Computed values

V2C (Pbcn)
functional: OFR2
E_form: -0.57 eV atom⁻¹
experiment: V2C (phase not stated): formation enthalpy -146 kJ/mol (298 K)

rock-salt SrSe (Fm-3m)
functional: r²SCANh
lattice constant a: 6.268 angstrom
experiment: a = 6.23 Å (cF8)

Ni3Si (Pm-3m)
functional: MS2
magnetization M: 0.07 μ_B/atom

rock salt uranium(III) nitride
functional: SCAN
lattice constant a: 4.829 angstrom
experiment: a = 4.88 Å (face-centred cubic)

AlB2-type chromium diboride
functional: DFT-r2SCAN
single-crystal elastic constant C33: 400 GPa
single-crystal elastic constant C44: 146 GPa
single-crystal elastic constant C66: 263 GPa
experiment: C33 343.3 GPa (single crystal, 300 K, rectangular parallelepiped resonance), C44 143.1 GPa (single crystal, 300 K, rectangular parallelepiped resonance), C66 233.2 GPa (single crystal, 300 K, rectangular parallelepiped resonance)

YAH (yttrium monoaluminate), geometry optimized with r2SCAN
functional: HSE06 with spin-orbit coupling
theoretical energy band gap: 5.35 eV

ilmenite NaBiO3 (R-3)
functional: B3LYP
lattice constant a: 5.628 angstrom
lattice parameter c: 16.219 angstrom
experiment: a = 5.567, c = 15.989 Å (neutron powder diffraction)

gamma-trigermanium tetranitride
functional: r²SCANh
orientation-averaged shear modulus G: 189 GPa
E_iso: 458 GPa
polycrystalline Poisson's ratio ν: 0.208
single-crystal elastic constant C11: 425 GPa
single-crystal elastic constant C12: 179 GPa
single-crystal elastic constant C13: 179 GPa
experiment: shear modulus 188 GPa (laser ultrasonics)

calcite-type GaBO3 (R-3c)
functional: RPBE
lattice constant a: 4.660 angstrom
lattice parameter c: 14.630 angstrom
experiment: a = 4.566, c = 14.176 Å (single crystal, 100 K, single-crystal X-ray diffraction)

trinickel phosphide (I-4)
functional: OFR2
mean atomic volume: 10.6 Å³/atom
experiment: volume 10.98 Å³/atom (diffraction)

zirconium(III) iodide (Pmmn)
functional: revPBE
remark: it relaxed far from the starting structure
mean atomic volume: 71.7 Å³/atom
experiment: ZrI3 (P63/mcm): volume 37.78 Å³/atom (diffraction)

Cu6Sn5 (C2/c)
functional: vdW-DF2
E_form: 0.09 eV atom⁻¹
experiment: formation enthalpy -77.4 kJ/mol (η', 298 K)

penroseite (nickel diselenide)
functional: revPBE
longitudinal velocity of sound: 4.15 km s⁻¹
speed of sound (shear): 2.26 km s⁻¹
θ_Debye: 287 K
experiment: Debye temperature 297 K (calorimetric)

chalcopyrite magnesium silicon diphosphide
functional: DFT-PBE
lattice constant a: 5.752 angstrom
lattice parameter c: 10.248 angstrom
experiment: a = 5.72, c = 10.12 Å (chalcopyrite, 298 K)

langasite-type strontium tantalum gallium silicate
functional: BLYP
mean atomic volume: 14.1 Å³/atom
experiment: volume 13.15 Å³/atom (diffraction)

C14 Laves phase Cr2Ti
functional: vdW-DF3-opt2
E_form: -0.09 eV atom⁻¹

A15 GaMo3 (Pm-3n)
functional: r²SCAN+D3
E_form: -0.20 eV atom⁻¹
experiment: formation enthalpy -66.4 kJ/mol (powder, high-temperature direct synthesis calorimetry)

Na2In2GeSe6 (Cc), on the r2SCAN+rVV10 structure
functional: G0W0 and the Wannier-Mott model, for the lowest exciton, which may be dark or indirect
remark: with the binding by the Wannier–Mott model
theoretical optical band gap: 2.88 eV
experiment: band gap 2.47 eV (powder, UV-vis-NIR diffuse reflectance)

ZnLa2BaO5 (I4/mcm)
functional: r²SCAN0
lattice constant a: 6.881 angstrom
lattice parameter c: 11.539 angstrom
experiment: a = 6.91, c = 11.598 Å (diffraction)

D023 ZrAl3 (I4/mmm)
functional: DFT-r2SCAN
lattice constant a: 3.999 angstrom
lattice parameter c: 17.212 angstrom
experiment: a = 4.014, c = 17.315 Å (powder X-ray diffraction)

TiCu2Rb2S4 (P4_2/mcm)
functional: DFT-PBEsol
lattice constant a: 5.523 angstrom
lattice parameter c: 13.099 angstrom
experiment: a = 5.605, c = 13.154 Å (153 K, X-ray diffraction)

SnAg8Se6 (Pmn2_1)
functional: HSE06+D3
remark: it relaxed far from the starting structure
theoretical energy band gap: 0.83 eV
experiment: band gap 0.8 eV (powder, optical absorption)

YAG (yttrium aluminium garnet) (Ia-3d), geometry optimized with r2SCAN
functional: CAM-B3LYP
theoretical energy band gap: 9.59 eV
experiment: optical gap 6.9 eV (295 K, host exciton peak)

europous fluoride (Fm-3m)
functional: PBE0
theoretical energy band gap: 3.34 eV